DFT results

Al5Ga2As7 (space group No. 5), ordered C2 structure with 48% unlike-atom pairs by GFN1-xTB (tight binding) => bulk modulus B_0 64 GPa
NbN (space group No. 109) by PBE => bulk modulus B_0 314 GPa; vs measured: NbN (hexagonal epsilon-NbN, P63/mmc): bulk modulus = 373.3 GPa (ceramic, 300 K, ultrasonic interferometry)
NaH (space group Fm-3m) by PBE => bulk modulus B_0 23 GPa; vs measured: bulk modulus = 19.4 GPa (powder, high-pressure X-ray diffraction)
fcc Pt by PBE => bulk modulus B_0 249 GPa; vs measured: bulk modulus = 282.7 GPa (298 K)
CuCo (space group No. 166) by PET-OMat-S (machine-learned potential) => bulk modulus B_0 169 GPa
ordered Hg0.5Mg0.5S (space group No. 156) by SevenNet-l3i5+D3(BJ) (machine-learned potential) => bulk modulus B_0 54 GPa
TiGeSi4N8 (space group No. 216) by GFN1-xTB (tight binding) => bulk modulus B_0 198 GPa
cubic perovskite ZrBaO3 by PBE => bulk modulus B_0 150 GPa
scacchite (MnCl2), same cell size and shape as CdCl2 by rev-vdW-DF2 => bulk modulus B_0 12 GPa; vs measured: unstrained MnCl2 (R-3m): bulk modulus = 17.8 GPa
4H-C by r2SCAN => bulk modulus B_0 452 GPa; vs measured: C (diamond, Fd-3m): bulk modulus = 442 GPa (ultrasonic measurement)
Al8NiCuTa2 (space group No. 123) by SevenNet-l3i5 (machine-learned potential) => bulk modulus B_0 119 GPa
Rb (space group Im-3m) by PBE => bulk modulus B_0 3 GPa; vs measured: bulk modulus = 2.61 GPa (isothermal, diamond anvil cell XRD)
ThSbS (space group No. 129) by r2SCAN => bulk modulus B_0 89 GPa
Ga3P2As (space group No. 119), same cell size and shape as In3P2As by MACE-MPA-0 (machine-learned potential) => bulk modulus B_0 18 GPa
Al10WTa (space group No. 149) by SevenNet-l3i5 (machine-learned potential) => bulk modulus B_0 126 GPa
NiCoLa2Se6 (space group No. 148) by MACE-MPA-0 (machine-learned potential) => bulk modulus B_0 73 GPa
HfGeSi4N8 (space group No. 216) by PET-MAD-S 1.6+D3(BJ) (machine-learned potential) => bulk modulus B_0 260 GPa
cubic LuH2 by rev-vdW-DF2 => bulk modulus B_0 99 GPa
chalcopyrite ZnSiP2 (space group I-42d) by PBE => bulk modulus B_0 84 GPa; vs measured: bulk modulus = 97.5 GPa (powder)
SiGe (space group P-6m2) by RPBE => bulk modulus B_0 70 GPa
TaTiC2 (space group P4/mmm) by r2SCAN => bulk modulus B_0 305 GPa
MoHfN2 (space group No. 164) by PBE => bulk modulus B_0 288 GPa
ZrHfCN (space group No. 156) by PET-OMat-S (machine-learned potential) => bulk modulus B_0 229 GPa
BiCdBaF (space group No. 129) by PET-MAD-S 1.6 (machine-learned potential) => bulk modulus B_0 35 GPa